DFT results

* Au2RuBr6 (space group R-3), on the lattice of Ag2RuBr6: r2SCAN+rVV10 lowest optical phonon at the zone centre (negative if imaginary) -46.96 cm⁻¹
* WAl4 (space group I4/m): HISS+SOC volume 15.0 Å³ per atom
* Cu2MnI4 (space group I-42m): MACE-MPA-0 (machine-learned potential) shear modulus (Hill average) 9.21 GPa, Young's modulus (Hill average) 23.19 GPa, highest zone-centre vibration of the computed cell 181.3 cm⁻¹, Poisson's ratio (Hill average) 0.259, longitudinal speed of sound in a polycrystal 2.410 km/s, transverse speed of sound in a polycrystal 1.374 km/s
* Hg1 Li2 Si1 Te4 (space group I4̄2m): r2SCAN meta-GGA (remark: without LO-TO splitting) top optical phonon 374 cm⁻¹
* In1 Li1 Sc2 (space group Cmcm): WC density of states within about 0.2 eV of the Fermi level 1.012 states/eV per atom
* Al4 As4 In1 Sb1 (space group Imm2), (001)-plane biaxial strain: +0.5%: r2SCAN meta-GGA (remark: without LO-TO splitting) top optical phonon 369 cm⁻¹
* As3 Ga3 In1 Sb1 (space group Amm2), 0.5 GPa: r2SCAN meta-GGA lattice constant a 4.152 Å, lattice constant b 8.320 Å, lattice constant c 11.78 Å, density 5.474 g/cm³, mean distance to the nearest neighbour 2.489 Å, shortest distance from Ga to its first shell of neighbours 2.444 Å
* Pt2 Ta1 (space group Cmcm), ε_[100] = +0.75%, uniaxial: MACE-MPA-0 (machine-learned potential) volume 16.4 Å³ per atom [experiment: unstrained Pt2 Ta1 (Cmcm): volume = 15.90 Å³/atom (diffraction)]